crystal  symmetry  system  experiment  method  remark  average volume per atom [Å3/atom]
monoclinic LiSeAsS  #8  -  -  r2SCAN  -  21
trigonal LaNiO6Br  #149  spins parallel  -  LDA  doubtful: this method may have relaxed the cell to another structure than the given one  12
rhombohedral Zr4C3O  #166  -  -  SevenNet-0 (machine-learned potential)  -  13
tetragonal WAlO4  #88  -  WAlO4 (C2/m): volume = 9.78 Å³/atom (diffraction)  PET-MAD-S 1.6 (machine-learned potential)  -  10
hexagonal NbPtGa  #189  -  -  PBEsol  -  16
Co3Si  P63/mmc  -  -  GFN1-xTB (tight binding)  -  10
rhombohedral Rb2Au6SnPb  #160  -  -  r2SCAN  -  29
hexagonal Ti2CrN  #194  -  -  PBEsol  -  12
triclinic C12H12I4CuN2  #2  -  -  BEEF-vdW  -  16
tetragonal CsKNa2Hg4P4  #107  -  -  PET-OMAD-S (machine-learned potential)  -  26
cubic NaBaP  #216  -  NaBaP (P-62m): volume = 28.37 Å³/atom (diffraction)  HSE06  -  33
Sr2TiPtO6  Fm-3m  -  -  rSCAN  -  12